- Rb3Mo2Br9 (R3m): r2SCAN formation energy -1.3 eV atom⁻¹
- LaAc2MnO (P4/mmm, no. 123): r2SCAN formation energy -1.1 eV atom⁻¹
- Ti5Sn2Se12 (C2/m, no. 12): r2SCAN+rVV10 formation energy -1.1 eV atom⁻¹
- SmScF6 (Imma, no. 74): PBE formation energy -4.0 eV atom⁻¹
- KSbTe2 (I4/mcm, no. 140): r2SCAN+rVV10 formation energy -0.5 eV atom⁻¹
- NaNi2MnO6 (C2, no. 5): r2SCAN+U formation energy -1.4 eV atom⁻¹
- LiHB2O4 (P1, no. 1): r2SCAN0 formation energy -2.3 eV atom⁻¹
- NbMo3Ga3 (P-6m2, no. 187): r2SCAN+rVV10 formation energy -0.1 eV atom⁻¹
- MgInAlTe4 (I-4): r2SCAN+rVV10 formation energy -0.6 eV atom⁻¹
- K4Mn3O4(OH)2 (C2, no. 5): r2SCAN formation energy -1.6 eV atom⁻¹
- CsOH (Cmc21, no. 36): r2SCAN formation energy -1.4 eV atom⁻¹; vs measured: CsOH (Cmcm): formation enthalpy = -417.2 kJ/mol (298 K)
- ScWB4 (Pmmm, no. 47): r2SCAN formation energy -0.7 eV atom⁻¹
- PbMo6Se6S2 (P-1): r2SCAN formation energy -0.6 eV atom⁻¹
- α-Ca2SiO4 (P-3m1, no. 164): r2SCAN formation energy -3.2 eV atom⁻¹; vs measured: Ca2SiO4 (P21/c): formation enthalpy = -2308 kJ/mol (powder, 298 K, high-temperature oxide melt solution calorimetry)
- ThUN2 (I41/amd, no. 141): r2SCAN formation energy -1.6 eV atom⁻¹
- NaRuO3 (C2/m): r2SCAN+rVV10 formation energy -1.4 eV atom⁻¹
- CsInH4 (I-42m): r2SCAN formation energy -0.1 eV atom⁻¹
- CuFeCl4 (P-42c): r2SCAN+U formation energy -0.9 eV atom⁻¹
- Li2GeTcO5 (P4/nmm, no. 129): r2SCAN+rVV10 formation energy -1.9 eV atom⁻¹
- Cs2SbBr6Cl (Fm-3m): HSEsol formation energy -1.1 eV atom⁻¹
- BaBiO2Br (C2/m, no. 12): vdW-DF3-opt2 formation energy -2.1 eV atom⁻¹
- TlBiTe2 (R-3m, no. 166), non-spin-polarized: r2SCAN+rVV10 formation energy -0.3 eV atom⁻¹
- MoPO4 (Amm2, no. 38): PBE formation energy -1.9 eV atom⁻¹
- TiCu2Si2 (I4/mmm, no. 139): r2SCAN+rVV10 formation energy -0.3 eV atom⁻¹